Computed values

CaMg$_{2}$P$_{2}$ in P$\bar{3}$m1, No. 164
functional: HSE06
computed minimum direct band gap: 3.19 eV
mass per unit volume: 2.32 g/cm³

W$_{2}$Se$_{7}$ in P3m1, No. 156
functional: HSE06
computed minimum direct band gap: 1.49 eV

Mg$_{3}$TeSe$_{2}$ in R3m, No. 160
functional: HSEsol
computed minimum direct band gap: 2.48 eV

AlSi4C4N in P3m1
functional: HSEsol
computed minimum direct band gap: 3.78 eV
mass per unit volume: 3.28 g/cm³
energy above the convex hull of competing phases: 25 meV/atom

Mg3Sb2 in P-3m1
functional: HSE06
computed minimum direct band gap: 1.77 eV

KLa$_{2}$CuSe$_{6}$ in C2/c, No. 15
functional: HSE06
computed minimum direct band gap: 1.56 eV

potassium fluorosilicate in P$\bar{3}$m1, No. 164
functional: r2SCAN0
computed minimum direct band gap: 11.53 eV
mass per unit volume: 3.10 g/cm³
energy above the convex hull of competing phases: -73 meV/atom
measured: K2SiF6 (Fm-3m): optical gap 9.6 eV (powder, 7.3 K, exciton peak in synchrotron VUV luminescence excitation spectrum); K2SiF6 (hieratite, Fm-3m): density 2.668 g/cm³ (observed)

BaAu$_{2}$O$_{2}$ in I4$_{1}$/amd, No. 141
functional: HSE06
computed minimum direct band gap: 2.63 eV

gallium antimonate in P2$_{1}$/c, No. 14
functional: HSE06
computed minimum direct band gap: 3.10 eV

SrAgSF in P4/nmm, No. 129
functional: HSEsol
computed minimum direct band gap: 2.27 eV
mass per unit volume: 5.62 g/cm³
energy above the convex hull of competing phases: -7 meV/atom

PCl$_{9}$ in P4/nmm, No. 129
functional: r2SCAN+D4
computed minimum direct band gap: 2.40 eV

cubic perovskite cesium calcium bromide
functional: r2SCAN0
computed minimum direct band gap: 7.00 eV
mass per unit volume: 3.70 g/cm³
energy above the convex hull of competing phases: -10 meV/atom
measured: CsCaBr3 (Pm-3m): density 3.72 g/cm³ (Eu2+-doped)

RbAlS2 in C2/c
functional: PBE
computed minimum direct band gap: 3.22 eV

ScUO4 in P21/c
functional: HSE06
computed minimum direct band gap: 3.59 eV

BeH2B2O5 in P1
functional: r2SCAN0
computed minimum direct band gap: 10.66 eV
mass per unit volume: 2.87 g/cm³
energy above the convex hull of competing phases: 50 meV/atom

Ba2SnTe3 in Imm2
functional: HSE06
computed minimum direct band gap: 1.44 eV